compound	symmetry	system	functional	remark	result	measured
rhombohedral Ta<sub>2</sub>TiNb<sub>3</sub>	#166	in the Ta<sub>2</sub>Nb<sub>3</sub>V lattice	r2SCAN	without LO-TO splitting	highest Γ-point phonon frequency 377 1/cm	-
cubic HgTe	#216	-	r2SCAN	without LO-TO splitting	highest Γ-point phonon frequency 101 1/cm	HgTe (zinc blende, F-43m): highest zone-centre phonon 116 cm⁻¹ (film, 1.5 K, resonant Raman scattering)
rhombohedral Bi<sub>2</sub>S<sub>2</sub>Se	#166	uniaxial [1-100] strain of +0.8%	HSE06+D3(BJ)	without LO-TO splitting	highest Γ-point phonon frequency 272 1/cm	-
tetragonal SrMgMnPt<sub>2</sub>	#119	-	HSE06	not the ground state	electronic DOS in a window of about ±0.2 eV centered on the Fermi energy 0.323 states/eV per atom; DOS spin polarization near E<sub>F</sub> -9.34 %; modulus of rigidity (Hill average) 31.13 GPa; Hill-averaged Young's modulus 82.35 GPa; elastic modulus C<sub>11</sub> 105.3 GPa; elastic modulus C<sub>12</sub> 50.99 GPa	-
MgCd4S5	R3m	-1.2% biaxial strain in the (11-20) plane	HSE06	-	computed VBM–CBM gap 2.4 eV	-
hexagonal ScCu<sub>2</sub>In<sub>3</sub>	#191	-	HSE06	-	electronic DOS in a window of about ±0.2 eV centered on the Fermi energy 0.311 states/eV per atom; modulus of rigidity (Hill average) 34.49 GPa; Hill-averaged Young's modulus 89.76 GPa; elastic modulus C<sub>11</sub> 112.8 GPa; elastic modulus C<sub>12</sub> 58.58 GPa; elastic modulus C<sub>13</sub> 48.66 GPa	-
rhombohedral SrNiCuSi	#160	-	PBEsol	-	bulk resistivity at room temperature 12 micro-ohm cm	-
hexagonal RbY<sub>2</sub>InS<sub>4</sub>	#187	+2% (11-20) biaxial strain	HSE06	-	computed VBM–CBM gap 2.4 eV	-
TiMoCu2Ge4	P4mm	-	PBEsol	doubtful	bulk resistivity at room temperature 92 micro-ohm cm	-
MgSc2N	R-3m	-	PBEsol	-	θ<sub>D</sub> from elastic constants 534.0 K	-
Cs3CuF6	P-1	at 4 GPa	HISS	-	total magnetic moment per atom 0.2 μ_B/atom	-
cubic Ca<sub>2</sub>AuSb	#225	-	PET-OMat-S (machine-learned potential)	-	formation energy -0.9 eV/atom	-
monoclinic Ca<sub>2</sub>HfZrSb<sub>4</sub>	#10	-	rev-vdW-DF2	-	formation energy -0.8 eV/atom	-
Mg2YCo2	I4/mmm	-	optB88-vdW	-	computed VBM–CBM gap 0.0 eV	-
orthorhombic MgGa<sub>2</sub>O<sub>4</sub>	#63	-	LDA	-	computed VBM–CBM gap 2.8 eV	-
orthorhombic HgZn<sub>3</sub>SeTe<sub>3</sub>	#38	-	HSE06	-	computed VBM–CBM gap 0.9 eV	-
monoclinic Sr<sub>2</sub>CaPt<sub>3</sub>Si<sub>6</sub>	#12	-	HSE06	-	volume per atom 20 Å^3/atom	-
orthorhombic GeO<sub>2</sub>	#70	-	HSE06	-	computed VBM–CBM gap 4.6 eV	GeO2 (rutile, P42/mnm): band gap 4.68 eV (10 K, optical absorption)
CuAgHgSnS4	I-4	-	r2SCAN	-	volume per atom 23 Å^3/atom	-
Zn2STe	P3m1	-2.4% biaxial strain in the (11-20) plane	HISS	-	volume per atom 23 Å^3/atom	-
MgPtAgIn	F-43m	on the lattice of MgPtCuIn	r2SCAN	-	electronic DOS in a window of about ±0.2 eV centered on the Fermi energy 0.263 states/eV per atom; ⟨v<sub>F</sub>⟩ 12.64 10⁵ m/s; free-carrier plasma energy averaged over all directions 8.234 eV; direction-averaged ρλ 9.230 10⁻¹⁶ Ω m²	-
orthorhombic ordered Sn<sub>0.5</sub>Si<sub>0.5</sub>O<sub>2</sub>	#65	uniaxial [001] strain of +1%	r2SCAN	-	lowest optical phonon frequency at Γ (imaginary shown as negative) 152.8 1/cm; average lattice thermal conductivity at 300 K 24.96 W m⁻¹ K⁻¹; mean κ<sub>lat</sub> of the monoisotopic crystal at T = 300 K 25.87 W m⁻¹ K⁻¹	-
triclinic Be<sub>2</sub>SiGeP<sub>3</sub>Sb	#1	-	SCAN	-	m<sub>e</sub>* 0.28 m_0	-
rhombohedral ordered K<sub>2</sub>S<sub>0.5</sub>Te<sub>0.5</sub>	#166	-	r2SCAN	-	lowest optical phonon frequency at Γ (imaginary shown as negative) 53.36 1/cm; average lattice thermal conductivity at 300 K 1.385 W m⁻¹ K⁻¹; lattice contribution to the thermal conductivity normal to the c axis at 300 K 1.382 W m⁻¹ K⁻¹; κ<sub>L</sub> along the c axis at 300 K 1.390 W m⁻¹ K⁻¹; mean κ<sub>lat</sub> of the monoisotopic crystal at T = 300 K 1.391 W m⁻¹ K⁻¹	-
cubic PtCuAgSb	#216	-	PBEsol	-	electronic DOS in a window of about ±0.2 eV centered on the Fermi energy 0.306 states/eV per atom; ⟨v<sub>F</sub>⟩ 6.930 10⁵ m/s	-
tetragonal Rb<sub>2</sub>CaMgAs<sub>2</sub>	#115	in the Rb<sub>2</sub>CaMgSb<sub>2</sub> lattice	HSE06	-	computed VBM–CBM gap 1.1 eV	-
tetragonal La<sub>2</sub>AuCu	#123	-	GAM	-	electronic DOS in a window of about ±0.2 eV centered on the Fermi energy 1.262 states/eV per atom; ⟨v<sub>F</sub>⟩ 2.955 10⁵ m/s	-
cubic AgAuSn	#216	-	HSE06	-	electronic DOS in a window of about ±0.2 eV centered on the Fermi energy 0.327 states/eV per atom; ⟨v<sub>F</sub>⟩ 12.77 10⁵ m/s	-
triclinic SiGe<sub>3</sub>S<sub>4</sub>Se<sub>4</sub>	#1	-	DD-RSH-CAM	-	computed VBM–CBM gap 3.6 eV	-
epsilon-TiO	-	-	LDA	-	volume per atom 10 Å^3/atom	TiO (Fm-3m): volume 9.89 Å³/atom (diffraction)
C2GeSi9	P3m1	-	r2SCAN	without LO-TO splitting	highest Γ-point phonon frequency 721 1/cm	-
hexagonal Y<sub>2</sub>In	#194	uniaxial [1-100] strain of +2.4%	PBEsol	-	lowest optical phonon frequency at Γ (imaginary shown as negative) 64.49 1/cm	-